At the DFT-r2SCAN level, TaV$_5$N$_6$ (No. 189) shows a density of 8.081 g/cm³, a mean distance to the nearest neighbour of 2.056 Å, a lattice constant a of 4.848 Å, a lattice constant c of 5.247 Å and a mean distance from V to its 6 nearest neighbours of 2.074 Å. According to DFT-PBEsol, a (1 0 0)-oriented surface of orthorhombic RuB$_2$ (slab thickness = 8.5 Å) has a density of states within about 0.2 eV of the Fermi level of 0.292 states/eV per atom. According to DFT-PBEsol, a (1 1 0)-oriented surface of Ti$_2$MoAl (No. 225) (slab thickness = 11.1 Å) has a surface energy of 2.27 J/m2. At the vdW-DF2 level, the (11-20) surface of CsKBr2 (P-3m1) (7.1 Å film) (remark: doubtful: it includes the strain energy of another functional's geometry) shows a surface energy of 0.31 J/m2. According to DFT-PBE, the (11-20) surface of SiGe (P3m1) (4.0 Å film, hydrogen-capped) has a surface energy relative to the bulk and H2 molecules of 0.213 J/m². At the PET-OMAD-S (machine-learned potential) level, InN (F-43m) shows a volume of 15.5 Å³/atom. Measurements on InN (P63mc) find a volume of 15.39 Å³/atom (diffraction). At the DFT-PBE level, a Cl-on-O substitution (6-fold site) in Na$_6$MgO$_4$ (No. 186) (sublattice concentration 1/16) shows a lattice constant a of 7.856 Å, a lattice constant c of 5.992 Å, a mean distance from the doped site to its nearest neighbour of 2.600 Å and a change in volume per atom of 5.757 %. According to DFT-PBEsol, In$_5$N$_2$P$_3$ (No. 160) has a volume of 21.2 Å³/atom.